{"compound": "LaO4Ta", "space_group": "P-4m2, No. 115", "system": "at 4.5 GPa", "method": "PBEsol", "unit cell dimension a [Å]": 3.581, "lattice constant c [Å]": 5.615, "density [g cm⁻³]": 8.852, "⟨dNN⟩ [Å]": 2.152}
{"compound": "Ba2LuMn4O8", "space_group": "Cmmm", "method": "PBE+U", "unit cell dimension a [Å]": 4.080, "b lattice parameter [Å]": 27.64, "lattice constant c [Å]": 3.926}
{"compound": "ordered RuGe0.25Si0.75", "space_group": "R3, No. 146", "system": "+1.5% biaxial strain in the (11-20) plane", "method": "PBE", "strain energy per atom [meV/atom]": 6.788, "⟨σ∥⟩ (tension positive) [GPa]": 5.345}
{"compound": "RuTi", "space_group": "Pm-3m, No. 221", "system": "on the lattice of RuAl", "method": "PBEsol", "⟨dNN⟩ [Å]": 2.577, "average distance from the Ti site to its 8 nearest neighbors [Å]": 2.577}
{"compound": "ordered Ga0.75Al0.25As", "space_group": "P3m1, No. 156", "method": "r²SCAN", "atomic volume [Å3/atom]": 22.8}
{"compound": "ordered Cd0.5Zn0.5S", "space_group": "P-4m2, No. 115", "system": "-3% uniaxial strain along [100]", "method": "MACE-MPA-0 (machine-learned potential)", "remark": "without LO-TO splitting", "highest-frequency Γ mode without LO–TO splitting [cm^-1]": 297}
{"compound": "Bi2SSeTe", "space_group": "P2/m, No. 10", "method": "PBE+D3(BJ)", "density [g cm⁻³]": 7.524, "⟨dNN⟩ [Å]": 2.912}
{"compound": "ordered Cd0.5Hg0.5S0.5Se0.5", "space_group": "P3m1, No. 156", "system": "+1.6% uniaxial strain along [0001], other dimensions held", "method": "PBEsol+D3", "lowest zone-center optical phonon frequency (negative if imaginary) [cm^-1]": 28.35}
{"compound": "FePtNi2", "space_group": "Pmma", "method": "PBEsol", "K0 [GPa]": 231}
{"compound": "Ag2CuSn", "space_group": "Pmm2, No. 25", "method": "PBE", "unit cell dimension a [Å]": 4.718, "b lattice parameter [Å]": 5.987, "lattice constant c [Å]": 5.074, "density [g cm⁻³]": 9.222, "⟨dNN⟩ [Å]": 2.876, "shortest bond length from Cu to its first coordination sphere [Å]": 2.883}
{"compound": "NiZr2", "space_group": "I4/mcm, No. 140", "method": "PBEsol", "atomic volume [Å3/atom]": 17.7, "expt.": "volume 18.32 Å³/atom (diffraction)"}
{"compound": "ordered In0.5Ga0.5N", "space_group": "Cm, No. 8", "system": "-0.5% uniaxial strain along [010]", "method": "PBEsol", "remark": "doubtful: the gap is so narrow that the bands may be inverted", "electron effective mass m* [m0]": 0.06}